First-principles data

| compound | space group | case | theory | remark | result | measured |
|---|---|---|---|---|---|---|
| zinc-blende FeN | F-43m | - | PET-OMat-S (machine-learned potential) | - | atomic volume 9.4 A^3/atom | volume 9.99 Å³/atom (diffraction) |
| TiSi₂N₄ | R3m, rhombohedral | - | DFT (LDA) | - | mh* (harmonic average over directions) 1.025 mₑ | - |
| FeB | Pnma | spins ferromagnetic | DFT (PBEsol) | - | density of states within about 0.2 eV of the Fermi energy 0.793 states/eV per atom; spin polarization near the Fermi level -77.56 %; highest spin magnetic moment among all atomic sites 1.161 μ_B | FeB (Pnma): ordered moment 1.1 μB (for Fe, 4 K, magnetisation) |
| CdZnSe2 | Pmn21 | - | DFT (PBE) | - | lowest zone-center optical phonon frequency (negative if imaginary) 37.23 cm⁻¹ | - |
| CsLiTa₂O₆ | R3m, rhombohedral | - | DFT (PBE) | - | average electron effective mass 1.07 mₑ | - |
| chalcopyrite CuInSe₂ | I4̄2d, tetragonal | ε_[001] = -3%, uniaxial | DFT (PBE) | without LO-TO splitting | highest optical phonon frequency at Γ 197 cm⁻¹ | unstrained CuInSe2 (I-42d): highest zone-centre phonon 212 cm⁻¹ (unpolarised far-infrared reflectivity) |
| NaBiTi₂O₆ | R3, rhombohedral | - | PET-MAD-S 1.6 (machine-learned potential) | - | atomic volume 11.8 A^3/atom | - |
| TiMoVN₃ | Imm2, orthorhombic | at p = 6 GPa | DFT (r2SCAN) | - | theoretical energy band gap 0.00 eV | - |
| HfTiGe₂Si₂ | C2, monoclinic | ε_[001] = +1.6%, uniaxial | SevenNet-0 (machine-learned potential) | - | atomic volume 16.1 A^3/atom | - |
| AlIn2GaS6 | R3 | - | MACE-MPA-0 (machine-learned potential) | without LO-TO splitting | highest optical phonon frequency at Γ 328 cm⁻¹ | - |
| ordered Si₀.₅Sn₀.₅ | F4̄3m, cubic | - | PET-MAD-S 1.6 (machine-learned potential) | - | atomic volume 27.4 A^3/atom | - |
| zinc-blende Si₀.₅Ge₀.₅ | - | under biaxial strain of -0.75% in the (001) plane | GW (G₀W₀@PBE) | - | theoretical lowest direct band-gap energy E_dir 2.213 eV | - |
| ordered W₀.₇₅Mo₀.₂₅Se₂ | Imm2, orthorhombic | under biaxial strain of +0.5% in the (001) plane | PBE+D3(BJ) | - | lattice parameter a 3.297 Å; lattice parameter b 25.67 Å; cell length c 5.675 Å; ρ_calc 8.847 g cm⁻³; average nearest-neighbor distance ⟨dNN⟩ 2.533 Å; smallest first-neighbour distance of selenium 2.529 Å | - |
| La₂O₂Se | P3̄m1, trigonal | - | CHGNet 0.3.0 (machine-learned potential) | - | atomic volume 21.2 A^3/atom | volume 20.44 Å³/atom (diffraction) |
| IrCo3GeSi3 | R3 | +3% uniaxial strain along [11-20] | SevenNet-0 (machine-learned potential) | - | elastic strain energy 4.607 meV atom⁻¹; uniaxial normal stress (compression negative) 3.897 GPa | - |
| Ni₃SeO₆ | R3, rhombohedral | - | DFT (r2SCAN) | not the ground state; doubtful: the gap is so narrow that the bands may be inverted | mh* (harmonic average over directions) 2.008 mₑ | - |